Computed values

Crystal & Symmetry & System & Method & Remark & Result & experiment \\
\hline
(1 0 0)-oriented VPd$_2$ surface & Immm & 12.1 Å thick film & hybrid DFT (HSE06) & - & E$_{vac}$ − E$_F$ 4.22 eV & - \\
Nb$_4$O$_5$ & P4$_2$/nmc & - & PET-OMat-S (machine-learned potential) & - & average volume per atom 12.3 Å³ per atom & volume 11.83 Å³/atom (diffraction) \\
V$_3$AsN & Cmcm & - & DFT (PBEsol) & - & ΔH$_f$ -0.88 eV per atom & - \\
(11-20)-oriented BaGaAl surface & P-6m2 & 4.4 Å thick film & DFT (PBEsol) & - & surface energy 0.80 J/m2 & - \\
Ir$_2$HgO$_6$ & P-31m & V$_{Ir}^{0}$, periodic cell with 27 atoms & TASK & doubtful & density of electronic states g(E) within roughly 0.4 eV on either side of the Fermi level 0.405 states/eV per atom; spin polarisation in the vicinity of the Fermi level 30.51 %; total magnetization of the cell 1.734 Bohr magnetons; highest spin magnetic moment among all atomic sites 0.887 Bohr magnetons & - \\
RhCo7 & P-6m2 & Ir substituting for Co (site 1 of 3), 1 in 21 & hybrid DFT (HSE06) & doubtful: the cell isn't fully relaxed & ΔE$_{sub}$ -1.11 eV & - \\
cubic hafnium pyrovanadate & Pa-3 & Sb$_{Hf}$, substituted fraction x = 1/4 & DFT (r2SCAN) & - & unit-cell parameter a 8.827 Å; average of the 6 shortest interatomic distances from the doping site 1.991 Å; volume change per atom -1.539 % & - \\
MgHfZn$_2$ & Fm-3m & In$_{Zn}$, substituted fraction x = 1/16 & hybrid DFT (HSE06) & - & density of electronic states g(E) within roughly 0.4 eV on either side of the Fermi level 0.312 states/eV per atom & - \\
In$_4$Ga$_4$As$_3$Sb$_5$ & Pmm2 & Se$_{As}$ (site 3 of 3), substituted fraction x = 1/6 & r2SCAN+D4+SOC & doubtful: it includes the strain energy of another functional's geometry & ΔE$_{sub}$ 0.04 eV & - \\
InCl3 & - & sheet & DFT (PBEsol) & - & EA 4.17 eV & - \\
LiScSi2O6 & C2/c & (001) surface, 10.1 Å film & hybrid DFT (HSE06) & - & surface energy 1.31 J/m2 & - \\
(11-20)-oriented SrAl surface & R-3m & 8.9 Å thick film & DFT-LDA & - & calculated band gap 0.00 eV & - \\
AuCuIn & I4/mmm & - & hybrid DFT (HSE06) & doubtful: it includes the strain energy of another functional's geometry & ΔH$_f$ -0.15 eV per atom & - \\
TiMoGe4 & - & (110) film, about 8 Å thick (on the ordered crystal's own axes) & DFT (r2SCAN) & - & valence band maximum below the vacuum level 4.28 eV & - \\
Sc$_4$AsSbBi$_2$ & P2/m & V$_{Sc}^{0}$ (next to 2 As, 3 Bi and 1 Sb), periodic cell with 32 atoms & DFT (r2SCAN) & - & avg. 1NN radial relaxation around the defect (+ outward, − inward) -0.013 Å; maximum change in position of a host atom 0.154 Å & - \\
WMo$_2$S$_5$Te & Cm & freestanding sheet, 2L & r2SCAN+D3(BJ) & - & average distance from each atom to its closest neighbor 2.433 Å; height difference Δz between the highest and lowest atoms 10.05 Å; mean layer spacing 6.512 Å & - \\
Co$_2$PdNi$_2$ & R3m & - & optB86b-vdW & doubtful: it includes the strain energy of another functional's geometry & ΔH$_f$ 0.08 eV per atom & - \\
(0 0 1)-oriented YMoN$_3$ surface & C2/c & 8.6 Å thick film & DFT (PBEsol) & - & valence band maximum below the vacuum level 5.74 eV & - \\
Cs2SiH2F4 & C2/m & (010) surface, 11.8 Å film & DFT (PBEsol) & - & valence band maximum below the vacuum level 5.60 eV & - \\
Au$_3$TaS$_4$ & P-43m & - & hybrid DFT (HSE06) & - & polycrystalline longitudinal sound velocity 2.931 km s⁻¹; S-wave velocity of the polycrystalline material 1.647 km s⁻¹; Debye temperature from elastic constants 183.0 K & - \\
Nb$_4$AlC$_3$ & P6$_3$/mmc & Co$_{Al}$, 16.7% Co doping & DFT (PBEsol) & - & density of electronic states g(E) within roughly 0.4 eV on either side of the Fermi level 0.311 states/eV per atom; spin polarisation in the vicinity of the Fermi level -18.07 %; total magnetization of the cell 1.761 Bohr magnetons; highest spin magnetic moment among all atomic sites 1.664 Bohr magnetons & - \\
(1 1 0)-oriented CaY$_2$Se$_4$ surface & Imma & 8.7 Å thick film & hybrid DFT (HSE06) & - & surface energy 0.40 J/m2 & - \\
KIrSe$_2$ & R-3m & - & r2SCAN+SOC & - & hole effective mass m$_h$* harmonically averaged over directions 0.928 mₑ & - \\
Co5Si & P4/mmm & (110) surface, 5.4 Å film & DFT (PBEsol) & - & E$_{vac}$ − E$_F$ 4.87 eV & - \\